Simulation summary

According to DFT (LDA), a nanosheet of monoclinic InGaSe2 (space group Cm) (number of layers: 2) has an average electron effective mass of 0.14 m_0.
According to DFT-PBE, S substituting for O (site 2 of 3) in ZrTi3O8 (space group C222) (1 in 24) has a calculated widest gap in the density of states around E_F of 2.030 eV and a calculated E_LUMO − E_HOMO of 2.030 eV.
According to DFT-PBEsol, the (100) surface of orthorhombic Ti8CN3 (space group Cmmm) (10.4 Å thick film) has a near-Fermi-level density of states (DOS, window half-width ≈ 0.2 eV) of 0.864 states/eV per atom.
At the optB88-vdW level, Si2CGe (space group P3m1) (remark: doubtful: it includes the strain energy of another functional's geometry) shows a formation energy of 0.43 eV/atom.
According to DFT-PBEsol, hexagonal ZrSiC2 (space group P63mc) has a hole effective mass m_h* harmonically averaged over directions of 0.207 m_0, a shear modulus (VRH average) of 42.81 GPa, a Hill-averaged Young's modulus of 118.2 GPa, a second-order elastic constant C11 of 272.8 GPa and a second-order elastic constant C12 of 97.71 GPa.
At the r2SCAN+D3(BJ) level, trigonal ScGaN2 (space group P3m1) shows an average electron effective mass of 0.23 m_0.
According to DFT-PBE, CsPbCl3 (space group R3m) has a volume of 37.5 A^3/atom. In experiments on CsPbCl3 (Pm-3m), the volume is 35.22 Å³/atom (diffraction).
According to PBE+D3(BJ), trigonal Hf2Se3Te (space group P3m1) has a near-Fermi-level density of states (DOS, window half-width ≈ 0.4 eV) of 0.173 states/eV per atom.
At the DFT-PBEsol level, the (110) surface of chalcopyrite copper gallium selenide (7.9 Å thick film) shows a ⟨d_NN⟩ of 2.354 Å, a distance between the top and bottom atomic planes of the slab of 6.641 Å and a minimum distance between any two atoms of 2.304 Å.
According to GLLB-SC, a nanosheet of monoclinic HfZrS4 (space group C2/m) (number of layers: 2) has a calculated band gap of 2.14 eV.
According to DFT-PBEsol, the (110) surface of CsCl-type MgRh (space group Pm-3m) (8.7 Å thick film) has a near-Fermi-level density of states (DOS, window half-width ≈ 0.2 eV) of 0.913 states/eV per atom.
At the DFT-HSE06 level, zincblende mercuric sulfide shows a calculated band gap of 0.41 eV. In the lab, HgS (F-43m) shows an optical gap of 0.54 eV (film, absorption edge from transmission and reflection).
At the SCAN level, a nanosheet of HfSn3S6Se2 shows an IP of 6.59 eV.
At the PBE+D3(BJ) level, quartz-type germania shows a volume of 13.7 A^3/atom. As measured, it has a volume of 13.53 Å³/atom (diffraction).
At the DFT (LDA) level, trigonal ZrCo6Si4Ge2 (space group P3m1) shows an energy of mixing ΔE_mix (reference states: ZrCo6Ge6 and ZrCo6Si6, both in space group P6/mmm) of -3.105 meV per atom.
According to PET-OMat-S (machine-learned potential), monoclinic AlIn2Ga2P3As2 (space group Cm) has a volume of 24.0 A^3/atom.